Computed values

At the r2SCAN+rVV10 level, Co₄NiPt in No. 191 (under 9 GPa pressure) shows a volume of 11.2 Å³ per atom.
At the AM05 level, Co₅NiTi in No. 123 (with the lattice vectors of TiNiPt₅) (remark: doubtful) shows a magnetic moment of 1.15 μB per atom.
According to OFR2, MgRhY₂ in No. 123 (remark: doubtful) has a mean Fermi velocity of 3.637 10⁵ m/s.
At the PBE0+SOC level, CdF₆GaIn in No. 149 (under biaxial strain of +1.2% in the (0001) plane) shows a computed band gap of 4.34 eV.
At the mBJ level, CaPb₂S₂SeSrTe in No. 6 shows an electron effective mass of 0.35 electron masses.
At the GGA-PBEsol level, Ba₂O₆TaTl in No. 225 (with the lattice vectors of Ra₂TlTaO₆) (remark: without LO-TO splitting) shows a highest zone-center phonon of 770 cm⁻¹.
According to HSE, hexagonal Mn₃Sn in No. 194 (remark: without LO-TO splitting) has a highest zone-center phonon of 218 cm⁻¹.
Experiment gives Se4TiZr (P2/m) a volume of 23.13 Å³/atom (diffraction). According to rVV10, Se₄TiZr in No. 10 has a volume of 24.2 Å³ per atom.